Simulation summary

At the HSE06 level, W2RuAg in Cmmm shows a volume of 15 Å³ per atom.
According to HSE06, BaSbO3 in R-3 has a volume of 15 Å³ per atom.
At the PET-OMat-S (machine-learned potential) level, dilithium peroxide in P4_2/mnm (+0.8% uniaxial strain along [100]) shows a volume of 10 Å³ per atom. Measurements on unstrained LiO (P63/mmc) find a volume of 8.47 Å³/atom (diffraction).
According to PBEsol, Na2ScF5 in Immm (at 6 GPa) has a volume of 13 Å³ per atom.
According to HSEsol+SOC, ZnSb2 in Pna2_1 has a volume of 30 Å³ per atom.
At the PET-OMat-S (machine-learned potential) level, theta-Al2Cu in I4/mcm shows a volume of 15 Å³ per atom. When it is measured, the volume is 14.96 Å³/atom (diffraction).
According to PBEsol, V4Au3 in P6/mmm has a volume of 15 Å³ per atom.
At the r2SCAN level, Hg2ZnSeTe2 in Imm2 (at 1.5 GPa) shows a volume of 30 Å³ per atom.
According to LAK, AlB2N3 in Imm2 (-1% biaxial strain in the (010) plane) has a volume of 7 Å³ per atom.
At the vdW-DF2 level, Cu2MnGeSe4 in I-42m shows a volume of 25 Å³ per atom.
According to r²SCAN+SOC, PtCuAl2 in Cmme has a volume of 14 Å³ per atom.
According to PBEsol, Cs2NaInBr2Cl4 in I4/mmm has a volume of 31 Å³ per atom.
According to HSE06, Cd2Hg2SeS3 in C2 has a volume of 27 Å³ per atom.
According to rSCAN, TiRh3 in Pm-3m (-3% uniaxial strain along [001]) has a volume of 14 Å³ per atom. Measurements on unstrained TiRh3 (Pm-3m) find a volume of 13.96 Å³/atom (diffraction).
At the PBEsol+U level, CdZn3Se4 in P-4m2 (-0.75% biaxial strain in the (110) plane) shows a volume of 23 Å³ per atom.
According to PBEsol, Ba3MgN in Pm-3m has a volume of 35 Å³ per atom.